AlN (aluminum nitride) (space group P4_2/mnm), +3% uniaxial strain along [110], other dimensions held by SCAN → strain energy Es 10.58 meV/atom, uniaxial stress (+ tensile, − compressive) 10.50 GPa
ScTaO4 (scandium tantalate) (space group I-4m2) by r²SCAN+D3(BJ)-ATM → V/N 13.1 Å3/atom
GeRu3SiZn (space group I4/mmm) by r2SCAN meta-GGA → average DOS within approximately ±0.4 eV of the Fermi level 0.581 states/eV per atom, maximum phonon frequency at Γ (simulation cell) 333.8 cm⁻¹
NbSe4Zr (space group I-4m2), -1.5% uniaxial strain along [001], other dimensions held by DFT (PBEsol) → calculated electronic band gap 0.00 eV
TiMoNi2Zn2 (space group P-3m1) by r2SCAN meta-GGA → electron-phonon resistivity at 300 K 27.9 uOhm cm
Al5As2P2Sb (space group I-4m2) by HSE06 hybrid DFT → calculated electronic band gap 1.54 eV
Au4V (space group I4/mmm), +1.5% biaxial strain in the (001) plane by r2SCAN meta-GGA → average DOS within approximately ±0.2 eV of the Fermi level 0.622 states/eV per atom, strain energy Es 2.689 meV/atom, direction-averaged in-plane stress σip (positive for tension) 1.793 GPa
ZrWSe4 (space group P2/m) by rVV10 → average DOS within approximately ±0.2 eV of the Fermi level 0.581 states/eV per atom, GH 26.34 GPa, VRH-averaged elastic modulus E 65.07 GPa, Poisson's ratio (Voigt–Reuss–Hill average) 0.235
Ca4MgTe5 (space group Immm), +2% biaxial strain in the (001) plane by PET-OMat-S (machine-learned potential) → strain energy Es 5.738 meV/atom, direction-averaged in-plane stress σip (positive for tension) 1.419 GPa
ordered GaP0.75As0.25 (space group P-43m) by HSE06 hybrid DFT → calculated electronic band gap 1.95 eV [experimental value: GaP0.75As0.25 (alloy, F-43m): band gap = 2.12 eV (300 K, indirect, single-crystal epitaxial film, optical measurement)]
MoO3 (molybdenum(VI) oxide) (space group P6_322) by DFT (PBEsol) → V/N 11.8 Å3/atom [experimental value: MoO3 (Pnma): volume = 12.69 Å³/atom (diffraction)]
Sn7Se5Te2 (space group R-3m), +4.5% shear strain between [11-20] and [0001] by rev-vdW-DF2 → strain energy Es 8.184 meV/atom, shear component of the stress tensor 1.947 GPa
GeRu2SiY2 (space group P4mm), at 4 GPa by DFT-LDA → V/N 18.0 Å3/atom
Ti4Zr (space group I4/m) by r²SCAN+D3(BJ)+SOC → calculated electronic band gap 0.00 eV
Sc3HfZr2Ni6 (space group C2/m), +1% biaxial strain in the (001) plane by r2SCAN meta-GGA → d_max from Hf to its first coordination shell 2.780 Å, strain component in the direction normal to (001) -1.144 %
CdHgSe4Zn2 (space group P3m1), +4.5% shear strain between [11-20] and [1-100] by HSE06 hybrid DFT (remark: without LO-TO splitting) → highest optical phonon frequency at Γ 224 cm⁻¹